LDA predicts that P substituting for Ge in GeSi7 (R3m) (1 in 4) has a theoretical widest gap near the Fermi level of 0.398 eV and a theoretical gap between filled and empty levels of 0.000 eV.
PBEsol gives the (11-20) surface of In3NAs2 (P3m1) (6.0 Å film) an electron affinity of 4.54 eV.
vdW-DF-C09 gives Hf2ZrS4Se2 (C2/m, No. 12) (remark: doubtful) a mean electron effective mass of 0.52 electron masses.
r2SCAN predicts that B1 RbBr has a theoretical smallest direct gap of 4.887 eV. Measurements on RbBr (Fm-3m) find a band gap of 7.4 eV (rocksalt).
PBE gives the (100) surface of VWSi4 (C2/m) (7.9 Å film) a mean distance to the nearest neighbour of 2.516 Å, a distance between the film's outermost nuclei of 6.285 Å and a shortest distance between two atoms of 2.494 Å.
PBEsol gives the (110) facet of B2 NiAl (12.1 Å film) a surface energy of 1.80 J/m².
WC gives a sheet of α-GeSe (Pnma) (4 layers) an ionization potential of 4.57 eV. In the lab, GeSe (orthorhombic layered, Pnma) shows an ionisation energy of 5.48 eV (XPS).
PBE gives the (11-20) facet of MgCdZnO3 (P3m1, No. 156) (8.4 Å film) a theoretical band gap of 1.13 eV.
LDA gives the (010) surface of Mg4ZnO5 (Immm) (4.2 Å film) an electron affinity of 2.27 eV.
PBEsol gives the (100) facet of Cd2ZnS2Se (Imm2, No. 44) (8.1 Å film) an ionization potential of 5.92 eV.
PBE gives high quartz (SiO2) a formation energy of -2.80 eV per atom. When SiO2 (α-quartz, P3121) is measured, the formation enthalpy is -910.4 kJ/mol (single crystal, 298 K).
RPBE gives the (0001) facet of Li2MgPb (P63/mmc, No. 194) (4.3 Å film) an electron affinity of 2.57 eV.
PET-MAD-S 1.6 (machine-learned potential) predicts that ordered CaCd3Si0.5Ge0.5 (P4mm, No. 99) has a shear modulus (Hill average) of 16.84 GPa, a Young's modulus (Hill average) of 45.48 GPa and a highest zone-centre vibration of the computed cell of 295.0 cm⁻¹.
PBE gives ordered Sn0.25Ge0.75S0.25Se0.75 (Pm, No. 6) a theoretical widest gap near the Fermi level of 0.773 eV and a theoretical gap between filled and empty levels of 0.773 eV.
PBEsol predicts that MgGeN2 (P3m1, No. 156) has a volume of 12.0 Å³ per atom.
MACE-MPA-0 (machine-learned potential) predicts that Ti3W (Fm-3m) has a formation energy of 0.04 eV per atom.